DFT results

We ran r²SCAN on AgInTe2 (R-3m) and found that its formation energy per atom is -0.26 eV atom⁻¹. Experiment gives AgInTe2 (I-42d) a formation enthalpy of -115.1 kJ/mol (powder, 298 K, solid-state EMF at 420-489 K).
We ran MACE-MPA-0 (machine-learned potential) on MoAg (P4/nmm, No. 129) and found that its formation energy per atom is 0.42 eV atom⁻¹.
When CoNiSi2 (P21, No. 4) is calculated with GGA-PBEsol, the formation energy per atom is -0.64 eV atom⁻¹.
When HfSiO4 (Pmma, No. 51) is calculated with SevenNet-l3i5 (machine-learned potential), the formation energy per atom is -3.02 eV atom⁻¹. When HfSiO4 (I41/amd) is measured, the formation enthalpy is -2050 kJ/mol (powder, 298 K, drop solution calorimetry).
We ran GGA-PBEsol on Ba3Ti2SnO9 (Cmmm, No. 65) and found that its formation energy per atom is -2.89 eV atom⁻¹.
When K2NiF4-type K2MnF4 is calculated with r2SCAN+rVV10 (remark: doubtful: it includes the strain energy of another functional's geometry), the formation energy per atom is -3.04 eV atom⁻¹.
When AgPd2AuGe2 (P3m1, No. 156) is calculated with GGA-PBEsol, the formation energy per atom is -0.15 eV atom⁻¹.
When Ca2TiSnO6 (P4mm, No. 99) is calculated with GGA-PBEsol, the formation energy per atom is -2.72 eV atom⁻¹.
When Fe2Co6NiSi3 (I4/mmm, No. 139) is calculated with vdW-DF-cx (remark: doubtful: it includes the strain energy of another functional's geometry), the formation energy per atom is -0.35 eV atom⁻¹.
We ran GGA-PBE on Cu3CSe (Amm2, No. 38) and found that its formation energy per atom is 0.52 eV atom⁻¹.
We ran PET-OMat-S (machine-learned potential) on Ta3TiC4 (C2/m, No. 12) and found that its formation energy per atom is -0.74 eV atom⁻¹.
When Ba2TiNbO6 (Fm-3m, No. 225) is calculated with GGA-PBE, the formation energy per atom is -2.97 eV atom⁻¹.
We ran SevenNet-l3i5 (machine-learned potential) on In5Sc3N8 (P-42m, No. 111) and found that its formation energy per atom is -0.57 eV atom⁻¹.
When Zn3HgS3Se (Pm, No. 6) is calculated with GGA-PBEsol, the formation energy per atom is -0.59 eV atom⁻¹.
When LiBiO3 (R-3, No. 148) is calculated with DFT-LDA, the formation energy per atom is -1.42 eV atom⁻¹.
We ran SCAN on ScYAlN3 (P3m1) (remark: doubtful: it includes the strain energy of another functional's geometry) and found that its formation energy per atom is -1.70 eV atom⁻¹.